DFT results

1. HfSb (space group #198): DFT-r2SCAN computed bandgap 0.00 eV
2. Ag2BeGeO4 (space group #82): DFT-HSE06 computed bandgap 2.21 eV
3. Mg2NiSc (space group #63): DFT-r2SCAN computed bandgap 0.00 eV
4. Mg3TeO6 (space group R-3): DD-r2SCANH with spin-orbit coupling computed bandgap 6.96 eV
5. perovskite GdInO3: DFT-HSE06 computed bandgap 4.23 eV
6. AlB6O18ScSr6 (space group #148): DFT-HSE06 computed bandgap 6.90 eV
7. F6IrMg (space group #148): DFT-HSE06 computed bandgap 2.11 eV
8. CoCuMg2N2 (space group #47): DFT-HSE06 computed bandgap 0.00 eV
9. MgO4SnZn (space group #91): DFT-HSE06 computed bandgap 4.04 eV
10. O10Sn4Ti (space group #2): evGW0 computed bandgap 4.27 eV
11. ordered In0.5Al0.5P (space group #115): DFT-HSE06 computed bandgap 2.27 eV; vs experiment: In0.5Al0.5P (zincblende random alloy, F-43m): smallest direct gap 2.6 eV (film, low-temperature optical absorption)
12. Ni6GaSi (space group P4/mmm): DFT-r2SCAN computed bandgap 0.00 eV
13. Br2Yb (space group #225): DFT-HSE06 computed bandgap 3.17 eV
14. orthorhombic Ca2Si, start: HSE06: GW (G0W0@HSE06) computed bandgap 0.79 eV; vs experiment: band gap 0.9 eV (298 K)
15. Nb2O13Se4 (space group #1): DD-r2SCANH with spin-orbit coupling computed bandgap 4.68 eV
16. Nb2PRbS10 (space group #7): HSEsol computed bandgap 2.50 eV
17. LiBaBO3 (space group P21/c): TASK computed bandgap 6.35 eV
18. Li2SnSiS4 (space group I-42m): DD-r2SCANH with spin-orbit coupling computed bandgap 2.60 eV
19. scheelite-type MoO4Sr (space group #88): DD-RSH-CAM with spin-orbit coupling computed bandgap 7.01 eV
20. SrIn2As2 (space group P63/mmc): HSE06 with spin-orbit coupling computed bandgap 0.25 eV
21. FeN2Sr (space group #2): DFT-HSE06 computed bandgap 1.02 eV
22. Te5Zr (space group #63): DFT-HSE06 computed bandgap 0.00 eV; vs experiment: band gap 0.04 eV (255 K, ARPES)
23. B4C (space group #8): DFT-HSE06 computed bandgap 3.79 eV; vs experiment: B4C (rhombohedral, R-3m): band gap 2.1 eV (298 K, listed as direct)
24. DyNi2B2 (space group C2/c): DFT-r2SCAN (remark: 4f levels left out) computed bandgap 0.00 eV
25. ZnBeSi2N4 (space group Pc): DFT-HSE06 computed bandgap 6.03 eV
26. CsPZn (space group #194): DD-r2SCANH with spin-orbit coupling computed bandgap 1.31 eV
27. F8Li2Ni3 (space group #12): DFT-HSE06 computed bandgap 6.07 eV
28. ordered CdTe0.25Se0.25S0.5 (space group #121): DFT-HSE06 computed bandgap 1.59 eV
29. NaSrHfTaO6 (space group Pc): DFT-HSE06 computed bandgap 4.91 eV
30. vacancy-ordered double perovskite Cs2TcCl6 (space group Fm-3m): r2SCAN+rVV10 computed bandgap 2.06 eV
31. GaMoO4 (space group #109): r2SCANh computed bandgap 2.03 eV
32. BK3P2 (space group #15): DFT-r2SCAN computed bandgap 2.04 eV